1. mercury zinc oxide (HgZnO2) in R-3m: HSE06 hybrid DFT theoretical direct band gap 2.32 eV, bandgap calculated with spin–orbit coupling (SOC) 2.29 eV
2. α2-Ti3Al: isotropic Eliashberg theory in r²SCAN superconducting T_c within the isotropic approximation to Eliashberg theory 0.0 K
3. titanium nitride (Ti3N2) in C2/m: r2SCAN meta-GGA mass per unit volume 5.06 g/cm3, E_coh 6.39 eV atom⁻¹, DOS at the Fermi level 0.396 per eV per atom
4. barium nickel silicide (BaNi2Si2) in I4/mmm, (102) surface, no spin: r2SCAN meta-GGA E_surf 0.99 J/m²
5. perovskite LaScO3(001): r2SCAN meta-GGA E_surf 1.31 J/m²
6. orthorhombic ZnSiN2(100) in Pna21: r²SCAN+rVV10 E_surf 2.38 J/m²
7. magnesium mercury tin phosphide (MgHgSn2P4) in I-4: r2SCAN meta-GGA electron-phonon coupling strength calculated with r2SCAN at a hole concentration of 0.1 per atom 0.39, logarithmic average phonon frequency ω_log at 0.1 holes per atom in r2SCAN 11.3 meV, r2SCAN superconducting transition temperature from anisotropic theory with 0.1 holes per atom 0.3 K, r2SCAN superconducting transition temperature at a doping of 0.1 holes per atom 0.3 K
8. NaC10NF14 in P-1: HSE06 hybrid DFT theoretical bandgap energy 4.20 eV
9. AgC2O2 in P21/c: r2SCAN meta-GGA r2SCAN electronic dielectric constant 4.25
10. Y-Zn-Al compound YZn11Al in C2/m: phonons alone in r²SCAN, at 300 K r2SCAN electron mean free path at 300 K, including any spin-orbit correction 12.1 nm, ρ_ph(300 K) 13.71 uOhm cm
11. Ba2ZnS3 in Pnma: G0W0 from r²SCAN (with r²SCAN's spin-orbit coupling added) theoretical lowest direct G₀W₀ quasiparticle gap including SOC 3.50 eV, theoretical E_g,dir − E_g (G0W0+SOC) 0.00 eV
12. scandium uranium oxide (Sc2UO6) in P321: r2SCAN meta-GGA formation energy per atom -3.57 eV atom⁻¹
13. Mg(SH)I in P63mc: r2SCAN meta-GGA compression modulus 19 GPa
14. Hg3SeS2 in C2: vdW-DF-cx mass per unit volume 8.55 g/cm3, energy above the lowest-energy combination of other phases -5 meV per atom
15. rhombohedral PbNb2O6(0001) in R3m: r2SCAN meta-GGA (remark: may be polar) E_surf 0.88 J/m²
16. half-Heusler NiZnSb: Meep, on r²SCAN wire grid polarizer contrast ratio at 365 nm 23.2 dB, wire-grid transmittance T at λ = 365 nm 66 %
17. titanium iron silicide (Ti2FeSi2) in C2/m, double counting: fixed, kelvin: 600: r²SCAN+DMFT at 600 K with a fixed double counting, paramagnetic energy gap from paramagnetic DMFT 0.0 eV, correlation-induced mass enhancement calculated with DMFT 1.23
18. zincblende GaSb: strained cells' stresses (r²SCAN+rVV10) AMSET input longitudinal modulus 103 GPa
19. YCo2B2 in I4/mmm, (103) surface, no spin: r2SCAN meta-GGA electron work function 3.91 eV
20. AgMgGaTe3 in C2221, carriers: holes, per-atom: 0.1: r2SCAN meta-GGA r2SCAN superconducting transition temperature at a doping of 0.1 holes per atom 0.3 K, r2SCAN superconducting transition temperature from anisotropic theory with 0.1 holes per atom 0.3 K, electron-phonon coupling strength calculated with r2SCAN at a hole concentration of 0.1 per atom 0.43, logarithmic average phonon frequency ω_log at 0.1 holes per atom in r2SCAN 5.8 meV
21. HfSiO4 in I41/amd: r2SCAN meta-GGA frequency of the highest optical mode at q = 0 neglecting LO–TO splitting 1026 cm-1, position of the strongest Raman peak between 120 and 400 cm⁻¹ 344 cm-1, scattering efficiency S of the strongest band at Raman shifts from 120 to 400 cm⁻¹ 56.5 10⁻⁹ per cm and steradian, Raman area ratio A_peak/A_total (strongest peak within 120–400 cm⁻¹ over full spectrum) 27 %, Raman efficiency summed over all non-longitudinal modes between 120 and 400 cm⁻¹ 84.0 10⁻⁹ per cm and steradian; vs measured: highest zone-centre phonon = 1018 cm⁻¹ (Raman spectroscopy)
22. CuV2O6 in P-1, gap: G0W0, wavelength: 193, period: 100, width: 30, height: 150: r²SCAN+U with the gap of VASP's G0W0 from r²SCAN, with independent particles 193 nm refractive index (RI) of the film 2.14, film k at 193 nm 1.67
23. CuGa3P2Se2 in P-4m2: r2SCAN meta-GGA lattice thermal conductivity κ_a at 300 K from r2SCAN BTE calculations 12.51 W m⁻¹ K⁻¹, lattice contribution to the thermal conductivity along b at 300 K (Boltzmann transport, r2SCAN meta-GGA) 12.51 W m⁻¹ K⁻¹, c-axis κ_lat at 300 K from first-principles Boltzmann transport (r²SCAN) 6.92 W m⁻¹ K⁻¹, phonon mean free path at 50% cumulative lattice thermal conductivity at 300 K (BTE, r2SCAN) 169.9 nm, average lattice thermal conductivity κ_L at 300 K without isotope scattering (Boltzmann transport equation, r2SCAN) 10.86 W m⁻¹ K⁻¹, 4ph scattering rate Γ_4ph normalised by the total rate for heat-carrying modes at 300 K (BTE with r2SCAN force constants) 12.0 %
24. AgHgAsO4 in Cmcm: r2SCAN meta-GGA mass per unit volume 7.51 g/cm3, energy above the lowest-energy combination of other phases 33 meV per atom, E_coh 3.35 eV atom⁻¹
25. silver platinum selenide (AgPt2Se3) in P-3m1: r²SCAN+rVV10 volume per atom 20.3 Å3/atom
26. yttrium nickel phosphide (Y2Ni12P7) in P-6: r²SCAN+rVV10 compression modulus 191 GPa
27. MgHgSi2P4 in I-4: AMSET without the carriers' screening of phonons (r²SCAN's bands fitted to HSE06's, with spin-orbit coupling) ratio of POP to total scattering rate for holes in the pristine crystal at T = 900 K 87 %, AMSET p-type PF_best/PF_worst at 900 K and the optimal doping for the best axis 1.2, p-type PF_max (AMSET, best axis, 900 K) 29.6 μW/(cm K²), σ (p = 10¹⁹ cm⁻³, 900 K, AMSET) 10 S/cm, AMSET-calculated mobility at 900 K for a hole concentration of 10¹⁹ cm⁻³ 7 cm2/V·s
28. Zr-Cu-Ga compound Zr4CuGa in P4/mcc: r2SCAN meta-GGA volume per atom 19.8 Å3/atom
29. zirconium thallium sulfide (Zr3TlS) in Pm-3m: r2SCAN meta-GGA bandwidth of hyperbolic dispersion 0.00 eV, chroma C* 4, CIE L* 79, red–green coordinate a* -1, b* (yellowness/blueness) -4, minimum plasma energy over polarizations 3.24 eV
30. calcium-ferrite-type CaGa2O4 in Pnma: r2SCAN meta-GGA volume per atom 10.3 Å3/atom; vs measured: CaGa2O4 (P21/c): volume = 13.29 Å³/atom (diffraction)
31. calcium nickel phosphide (CaNi4P2) in P42/mnm: anisotropic Eliashberg theory in r²SCAN superconducting transition temperature from anisotropic Eliashberg theory in r2SCAN, including any correction for spin-orbit coupling 0.0 K
32. GeSiO3 in R-3: perturbation theory (r²SCAN) electronic dielectric constant supplied to AMSET 3.8